Calculated properties

YLuO₃ (R3c)
functional: PBEsol
remark: doubtful
harmonic mean of the directional hole effective masses: 2.134 m_e

Ta₄InC₂As (P6̄m2), neutral arsenic vacancy, 32-atom supercell, elemental reference states
functional: HSE06
remark: doubtful: it includes the strain energy of another functional's geometry
E_f: 2.29 eV

SrFeO₆I (P312)
functional: HSE06
remark: not the ground state
ΔEf: -1.43 eV per atom

Ti₆C₃O₂ (C2/m), (110) surface, 8.7-Å-thick slab
functional: PBEsol
work function φ: 3.19 eV

ordered Ga₀.₆Al₀.₄P₀.₈Sb₀.₂ (Imm2), (010) surface, 5.9-Å-thick slab
functional: HISS
work function φ: 5.12 eV

ThSi2-type YSi₂, rhenium-on-silicon substitution, 1 of 20 replaced
functional: SCAN+rVV10
DOS within ~0.4 eV of EF: 0.427 states/eV per atom

SrRu₂BGe₂ (P4/mmm), neutral strontium vacancy, 24-site supercell
functional: HSE06
DOS within ~0.4 eV of EF: 0.144 states/eV per atom

Mg2Rh5GaB2 (P4/mbm), Zn substituting for Ga, 1 in 4
functional: HSE06
DOS within ~0.4 eV of EF: 0.228 states/eV per atom

Mg₂AgO₆I (R3), neutral antisite iodine on the magnesium sublattice (site 1 of 2), 40-site supercell
functional: r2SCAN
average outward relaxation of the first-neighbor shell around the defect: -0.034 angstrom
max. displacement of host atoms: 0.751 angstrom

Ba₃SiO (I4/mcm)
functional: PBEsol
volume: 29.8 Å3/atom

ordered GaAs₀.₄Sb₀.₆ (Cm)
functional: SevenNet-0 (machine-learned potential)
ΔEf: -0.21 eV per atom

Mg4ZrAg5 (P4/mmm), (101) surface, 12.4 Å film
functional: HSE06
remark: doubtful: it includes the strain energy of another functional's geometry
surface energy σ: 1.13 J m-2

PbPdO2 (Imma), Ni substituting for Pd, 1 in 8
functional: PBEsol
DOS within ~0.4 eV of EF: 0.124 states/eV per atom

ZrPdSn (P6₃/mmc), neutral palladium vacancy, 36-atom supercell, elemental reference states
functional: HSE06
remark: doubtful: it includes the strain energy of another functional's geometry
E_f: 1.91 eV

ZnCN₂ (C2), selenium-on-nitrogen substitution, 1 of 16 replaced
functional: r2SCAN+rVV10
total spin magnetic moment of the cell: 1 μ_B
maximum atom-resolved spin moment: 0.166 μ_B

NaCl-type YS, (001) surface, 13.6-Å-thick slab
functional: HSE06
remark: doubtful
work function φ: 2.33 eV

SrCu₄Ga₄ (I4/m)
functional: PBEsol
bulk modulus K: 84 GPa

In₂GaNSb₂ (P3m1), (112̄0) surface, 4.1-Å-thick slab
functional: r2SCAN+D3(BJ)+SOC
calculated electronic band gap: 1.60 eV

Bi₃Sb₃S₂Te₇ (P1), nanosheet, thickness 1 layer
functional: optB86b-vdW
remark: doubtful
ionization potential: 5.31 eV

Ba₂S (P4/nmm), neutral nitrogen in an interstitial position, 24-site supercell
functional: BLYP
DOS within ~0.4 eV of EF: 0.765 states/eV per atom

Sc₄CSe₃ (I4/mmm)
functional: PBEsol
C33: 176.6 GPa
C44: 45.36 GPa
largest normal-mode wavenumber at the simulation cell's Brillouin-zone center: 537.5 cm-1
Poisson's ratio (Hill): 0.236
polycrystalline P-wave velocity: 5.995 km/s
transverse sound velocity vt of the polycrystalline aggregate: 3.525 km/s

Ba₂YFe₃O₈ (P4/mmm)
functional: MS-B86bl
remark: not the ground state
DOS within ~0.4 eV of EF: 0.249 states/eV per atom
spin polarisation near the Fermi level: -45.03 %
maximum atom-resolved spin moment: 3.961 μ_B
measured: ordered moment 3.49 μB (for Fe, 295 K, neutron powder diffraction)

WReS₃Se, nanosheet
functional: HSE06
remark: doubtful
work function φ: 4.64 eV

AlB₂P₃ (P3m1), selenium-on-phosphorus substitution (site 4 of 6), 1 of 18 replaced
functional: HSE06
calculated largest eigenvalue gap in the neighborhood of the Fermi level: 0.306 eV
calculated E_gap (HOMO-LUMO): 0.000 eV